## cubic Cu2NiAl (Fm-3m)
DFT (PBE) results
average volume per atom: 12.1 Å³ per atom

## Li2TaNbO6 (R-3)
DFT (PBEsol) results
average volume per atom: 10.6 Å³ per atom

## body-centered cubic Tc
PW91 results
average volume per atom: 14.6 Å³ per atom
experiment: Tc (P63/mmc): volume = 14.30 Å³/atom (diffraction)

## orthorhombic Er2Mn2Ga3 (Pnma)
DFT (PBE) results
average volume per atom: 18.8 Å³ per atom

## tetragonal Pt2Si
r2SCAN meta-GGA results
average volume per atom: 15.5 Å³ per atom
experiment: volume = 15.49 Å³/atom (diffraction)

## Ti2Sn (P63/mmc)
DFT (PBEsol) results
average volume per atom: 17.6 Å³ per atom
experiment: volume = 17.81 Å³/atom (diffraction)

## orthorhombic ZrNbSi2 (Pmmm)
DFT-LDA results
average volume per atom: 16.2 Å³ per atom

## cubic La2RuSbO6 (Fm-3m)
DFT-LDA results
average volume per atom: 12.8 Å³ per atom

## orthorhombic CdCuZnTe3 (Imm2), +1% uniaxial deformation along [010]
DFT (PBE) results
average volume per atom: 30.7 Å³ per atom

## rhombohedral SnSiGe2 (R3m), +1.6% equibiaxial strain in (0001)
DFT-LDA results
average volume per atom: 24.8 Å³ per atom

## orthorhombic WMo (Amm2), +1.5% uniaxial deformation along [010]
PET-OMat-S (machine-learned potential) results
average volume per atom: 16.1 Å³ per atom

## Li2SnTeO6 (R3)
DFT (PBE) results
average volume per atom: 10.8 Å³ per atom
experiment: Li2SnTeO6 (Pnn2): volume = 10.89 Å³/atom (diffraction)

## rhombohedral Cd2Zn3S3Se2 (R3m), -3% uniaxial deformation along [0001]
MACE-MPA-0+D3(BJ) (machine-learned potential) results
average volume per atom: 22.8 Å³ per atom

## rhombohedral Li8TiO6 (R-3), at a pressure of 9 GPa
PET-MAD-S 1.6 (machine-learned potential) results
average volume per atom: 7.6 Å³ per atom

## SrTiO3 (R3m)
DFT (PBEsol) results
average volume per atom: 12.0 Å³ per atom
experiment: SrTiO3 (Pm-3m): volume = 11.85 Å³/atom (diffraction)

## trigonal CsRbSnF6 (P3m1), +1% equibiaxial strain in (10-10)
DFT (PBEsol) results
average volume per atom: 18.3 Å³ per atom

## trigonal MgZn2O3 (P3m1), P3m1 ordering, 33% unlike pairs
rigid-ion Morse (force field) results
average volume per atom: 11.8 Å³ per atom

## orthorhombic FeGe2 (Fmmm), +2% equibiaxial strain in (110)
CHGNet 0.3.0 (machine-learned potential) results
average volume per atom: 14.6 Å³ per atom

## SnGe (F-43m), -3% biaxial strain in the (001) plane
DFT (PBEsol) results
average volume per atom: 27.6 Å³ per atom

## orthorhombic MgSiP2 (Pna2_1)
DFT (PBE) results
average volume per atom: 21.3 Å³ per atom
experiment: MgSiP2 (I-42d): volume = 20.65 Å³/atom (diffraction)

## orthorhombic Mg14SiBi (Amm2)
DFT (PBE) results
average volume per atom: 22.7 Å³ per atom

## hexagonal TaNbC2 (P-6m2)
DFT (PBEsol) results
average volume per atom: 12.9 Å³ per atom

## orthorhombic Ag5PS4I2 (Amm2), +2% equibiaxial strain in (001)
DFT (PBEsol) results
average volume per atom: 23.1 Å³ per atom

## rhombohedral Y2ScInN4 (R-3m)
r2SCAN meta-GGA results
average volume per atom: 13.3 Å³ per atom

## tetragonal MoAs (I4_1md), -1% equibiaxial strain in (001)
DFT (PBE) results
average volume per atom: 16.4 Å³ per atom

## Al6P5As (P3m1), -1% biaxial strain in the (0001) plane
DFT (PBEsol) results
average volume per atom: 20.6 Å³ per atom

## tetragonal Fe2CoPd (P4/mmm)
RPBE results
average volume per atom: 13.1 Å³ per atom

## trigonal In2GaP2As (P3m1)
PET-OMat-S (machine-learned potential) results
average volume per atom: 25.6 Å³ per atom

## cubic Gd6Pd7Ga8Al8 (Fm-3m)
PBE+U results
average volume per atom: 18.5 Å³ per atom

## tetragonal Ba2HfSi2O8 (P4bm)
DFT (PBE) results
average volume per atom: 15.7 Å³ per atom

## TaSi5C5Sn (P3), -3% uniaxial strain along [11-20]
PET-OMat-S (machine-learned potential) results
average volume per atom: 12.2 Å³ per atom

## α-B (R-3m)
AM05 results
average volume per atom: 7.1 Å³ per atom
experiment: volume = 7.32 Å³/atom (diffraction)